{"compound": "intermetallic Zr₂Ir₃In₂", "space_group": "R-3m, No. 166", "method": "BEEF-vdW", "cell volume per atom [Å³/atom]": 19.7}
{"compound": "Hf2TiSiC4", "space_group": "P3m1", "system": "at 8 GPa", "method": "GGA-PBEsol", "cell volume per atom [Å³/atom]": 13.1}
{"compound": "Si4GeSn3", "space_group": "P2", "system": "-1.2% uniaxial strain along [001]", "method": "GGA-PBEsol", "cell volume per atom [Å³/atom]": 25.2}
{"compound": "ZrCo2Zn", "space_group": "Fm-3m", "method": "r²SCAN", "cell volume per atom [Å³/atom]": 13.4}
{"compound": "RhInBr6", "space_group": "C2", "method": "HSE06+D3", "cell volume per atom [Å³/atom]": 29.7}
{"compound": "lanthanum phosphide (La₂P)", "space_group": "I4₁/amd, No. 141", "method": "r²SCAN", "cell volume per atom [Å³/atom]": 34.2}
{"compound": "A15 Mo3Pt", "space_group": "Pm-3n", "method": "DFT-LDA", "cell volume per atom [Å³/atom]": 15.0, "experimental value": "volume 15.50 Å³/atom (diffraction)"}
{"compound": "ZnIr2Ga", "space_group": "Fm-3m", "method": "rev-vdW-DF2", "cell volume per atom [Å³/atom]": 13.9}